With DFT (LDA), we obtain for GaIn2P3 in #44 a polycrystalline transverse sound velocity of 2.891 km/s and a Debye temperature from elastic wave velocities of 337.3 K.
With Stillinger-Weber (force field), we obtain for 10H-SZn (uniaxially strained by +2.4% along [0001]) a V/N of 19.9 Å³ per atom. In experiments on unstrained SZn (10-layer polytype, P63mc), the volume is 19.76 Å³/atom (diffraction).
Calculations on In2O4Zn in #62 with DFT (r2SCAN) yield a V/N of 12.9 Å³ per atom.
Calculations on BiO3Ru in #160 (in the unit cell of BiAlO3) with r²SCAN+rVV10 (remark: doubtful) yield a magnetization M of 0.20 μ_B/atom.
Calculations on MnS in #166 with PET-OMat-S (machine-learned potential) yield a V/N of 15.4 Å³ per atom. Experimentally, MnS (F-43m) has a volume of 21.95 Å³/atom (diffraction).
Calculations on GeNbSi3Ti in #5 with SevenNet-0 (machine-learned potential) yield a Hill-averaged shear modulus GH of 57.18 GPa and a VRH Young's modulus of 151.0 GPa.
Calculations on HfMoSi in #62 (+3% isotropic strain within the (001) plane) with DFT (PBEsol) (remark: doubtful: the average over energy may be far from the value at the Fermi level itself, and can even change the other way) yield a DOS near EF (about ±0.4 eV) of 0.446 states/eV per atom.
With DFT (PBEsol), we obtain for ordered Cd0.2Hg0.8S in #119 an elastic stiffness coefficient c44 of 24.52 GPa, a Poisson's ratio (Voigt–Reuss–Hill average) of 0.378, a polycrystalline longitudinal elastic wave velocity vl of 3.402 km/s, a polycrystalline transverse sound velocity of 1.506 km/s and a Debye temperature from elastic wave velocities of 172.5 K.